[r²SCAN] Mo₅Si₂As (space group Fmmm): ρ = 8.77 g/cm³, energy above the lowest-energy combination of other phases = 82 meV per atom, cohesive energy E_c = 5.33 eV/atom, total DOS at the Fermi energy = 0.83 per eV per atom
[r²SCAN] PdAl₂O₄ (space group I4̄2d): ρ = 4.06 g/cm³, energy above the lowest-energy combination of other phases = 186 meV per atom, cohesive energy E_c = 5.58 eV/atom
[r2SCAN+U with the gap of HSE06, with independent particles] Ti₃V₂O₁₁ (space group C2/c): film extinction coefficient at 248 nm = 1.72, refractive index n of the film at 248 nm = 2.86
[r²SCAN] SnTa2O6 (space group R3m): formation energy per atom = -2.72 eV/atom
[r2SCAN+rVV10] PbSb3OSe2S2F (space group C2/m): net spin moment = 0.00 μ_B/atom
[r²SCAN] MgS2 (space group Pnnm): B_0 = 65 GPa
[r²SCAN] ThAl₄C₄(011̄1) surface (space group P3̄m1): VBM depth below vacuum = 3.87 eV
[ensemble Monte Carlo (on r2SCAN's valleys corrected by HSE06)] InAlP2 (space group P-4m2), bands: hse06, direction: fastest, kelvin: 300, field: 100, length: 50: peak electron drift velocity = 1.24 10⁷ cm/s, field required for 90% of maximum electron velocity = 61 kV/cm, drop in electron drift velocity from its peak to its value at twice the peak field = 14 %, electron drift velocity v_d at E = 100 kV/cm = 1.24 10⁷ cm/s, electron ⟨E⟩ at 100 kV/cm = 0.153 eV, transient electron drift velocity averaged over the initial 50 nm at 100 kV/cm = 1.28 10⁷ cm/s
[Boltzmann equation in r2SCAN+U] T′-La2CuO4 (space group I4/mmm): relative contribution of phonon coherences to the lattice thermal conductivity at room temperature (BTE, r2SCAN+U) = 4.00 %, average frequency-normalised phonon broadening at room temperature from r2SCAN+U Boltzmann transport calculations = 2.50 %
[r2SCAN, from the elastic constants] V₂Os₇C (space group P6₃/mmc): longitudinal elastic wave velocity of the polycrystalline aggregate = 6.06 km/s, polycrystalline shear wave velocity v_s = 3.49 km/s, Debye characteristic temperature from elastic data = 491 K
[r²SCAN] Hf₂O(111) surface (space group Pnnm): surface energy γ = 1.89 J m-2
[r²SCAN] half-Heusler TiNiGe: shear modulus G = 94 GPa, modulus of elasticity = 236 GPa
[HSE06+D3] Sc₂TeSe₂ (space group Immm): V/N = 25.2 A^3/atom
[r2SCAN+U] infinite-layer SrFeO₂, temperature: 300, grain: 50 (remark: without scattering by spins): largest eigenvalue of κ_lat (r2SCAN+U, phonon BTE, T = 300 K) = 8.56 W/(m·K), average κ_L at room temperature without isotope scattering (r2SCAN+U, phonon BTE) = 7.34 W/(m·K), a-axis lattice thermal conductivity κ_lat at room temperature (r2SCAN+U, phonon BTE) = 8.56 W/(m·K), lattice contribution to the thermal conductivity along b at room temperature (Peierls–Boltzmann equation, r2SCAN with a Hubbard U correction) = 8.56 W/(m·K), r²SCAN+U Boltzmann transport lattice thermal conductivity κ_lat along [001] at room temperature = 4.82 W/(m·K)
[r2SCAN+rVV10] Na2LuS2 (space group P-3m1), (0001) surface: surface energy γ = 0.34 J m-2
[HSE] Be4Si3P2Se3 (space group P-4m2): calculated energy band gap = 1.53 eV
[HSE] CaZnTaN₃ (space group Cc): electronic contribution to the dielectric constant = 5.23, minimum optical phonon frequency at q = 0 = 118 cm^-1, maximum zone-center phonon frequency with LO-TO splitting = 887 cm^-1
[r2SCAN+rVV10] ZnBeTe₂ (space group I4̄2d): V/N = 25.1 A^3/atom
[r²SCAN] Ta₇MnFe₈Sb₈ (space group F4̄3m): ρ = 11.01 g/cm³, cohesive energy E_c = 5.01 eV/atom
[r2SCAN+D4] GeSe (space group R-3m): calculated direct gap E_g^dir = 0.37 eV; vs experiment: GeSe (Pnma): smallest direct gap 1.15 eV (single crystal, room-temperature absorption)
[HSE06, with r2SCAN's spin-orbit correction] In5As3P2 (space group Imm2): calculated photodiode E_g = 0.72 eV
[r²SCAN] Mg₆Si₄C₄O₇ (space group P3̄m1): V/N = 9.7 A^3/atom
[ensemble Monte Carlo (on r2SCAN's valleys corrected by HSE06)] MgGa₂Se₂S₂ (space group C2): drop in electron drift velocity from its peak to its value at twice the peak field = 32 %, peak electron drift velocity = 1.47 10⁷ cm/s, field required for 90% of maximum electron velocity = 63 kV/cm, Monte Carlo electron mobility along the field = 330 cm2/V·s, electron peak-velocity field = 86 kV/cm, electron ⟨E⟩ at 100 kV/cm = 0.278 eV
[HSE] Cu₂Ge₂Te₃ (space group R3̄m): net spin moment = 0.00 μ_B/atom